At the DFT-PBEsol level, MnPb₄S₂Te₃ [C2/m] (biaxially strained by +3% in the (001) plane) shows an atomic volume of 29.6 Å³ per atom. According to MACE-MPA-0 (machine-learned potential), marcasite-type nickel diantimonide has an atomic volume of 21.6 Å³ per atom. Experimentally, it has a volume of 20.95 Å³/atom (diffraction). At the DFT (r2SCAN) level, In2AlP3 [P3m1] shows an atomic volume of 23.9 Å³ per atom. According to DFT (LDA), iron orthovanadate [Cmmm] has an atomic volume of 8.9 Å³ per atom. When FeVO4 (Cmcm) is measured, the volume is 11.86 Å³/atom (diffraction). According to r2SCAN+rVV10, MgGe2ZrO5 [P3m1] (+1.5% biaxial strain in the (0001) plane) has an atomic volume of 15.3 Å³ per atom. At the PET-OMat-S (machine-learned potential) level, BaY2MnO5 [Immm] (+1.6% uniaxial strain along [100]) shows an atomic volume of 14.8 Å³ per atom. According to PET-MAD-S 1.6 (machine-learned potential), orthorhombic NiSiTi (pressure: 3 GPa) has an atomic volume of 12.8 Å³ per atom. Experiment gives NiSiTi (Pnma) at ambient pressure a volume of 13.19 Å³/atom (diffraction). At the PET-OMat-S (machine-learned potential) level, TaZr [Cmmm] shows an atomic volume of 20.2 Å³ per atom. At the DFT (r2SCAN) level, CdSe₂Sn [P4/mmm] (+2.4% uniaxial strain parallel to [001]) shows an atomic volume of 25.4 Å³ per atom. According to GFN1-xTB (tight binding), Ag₂I₃ [R3̄c] (pressure: 4 GPa) has an atomic volume of 29.6 Å³ per atom. At the PET-OMAD-S+D3(BJ) (machine-learned potential) level, BiBr₂CuI₂ [P2/m] shows an atomic volume of 28.9 Å³ per atom. According to PET-MAD-S 1.6 (machine-learned potential), Cl₄PbSr [R3̄m] (+4.5% uniaxial strain parallel to [112̄0]) has an atomic volume of 29.0 Å³ per atom. At the DFT (r2SCAN) level, Ag₂CuIn₃Sn₂ [Pm] shows an atomic volume of 22.3 Å³ per atom. At the MACE-MPA-0 (machine-learned potential) level, SrTiO3 [P4mm] (+0.8% biaxial strain in the (001) plane) shows an atomic volume of 12.5 Å³ per atom. Experimentally, unstrained SrTiO3 (Pm-3m) has a volume of 11.91 Å³/atom (diffraction). According to MS2, Al₃AsGa₂Sb₄ [Imm2] has an atomic volume of 27.7 Å³ per atom. At the PBE+D3 level, Hg₂S₃SeZn₂ [Pm] shows an atomic volume of 23.4 Å³ per atom. According to optB88-vdW, PdNiAs [P-62m] (+3.6% uniaxial strain along [11-20]) has an atomic volume of 14.6 Å³ per atom. At the DFT (LDA) level, Ga4NAs3 [Cmmm] (at 8 GPa) shows an atomic volume of 15.2 Å³ per atom. At the DFT (LDA) level, AsGa₄Sb₃ [P4̄3m] (-1% uniaxial strain parallel to [001]) shows an atomic volume of 26.3 Å³ per atom. At the DFT-PBEsol level, AuNaO [Cmme] shows an atomic volume of 18.5 Å³ per atom. At the GFN1-xTB (tight binding) level, Al₅In₂P₇ [I4̄m2] shows an atomic volume of 22.8 Å³ per atom. According to GFN1-xTB (tight binding), Ge₆Si₅Sn [P3m1] (biaxially strained by -1.5% in the (0001) plane) has an atomic volume of 23.3 Å³ per atom. According to DFT (LDA), Al₂Co [Cmmm] (pressure: 10 GPa) has an atomic volume of 11.6 Å³ per atom. According to DFT (r2SCAN), Cd₃PbSeTe₄Zn [C222] has an atomic volume of 34.7 Å³ per atom.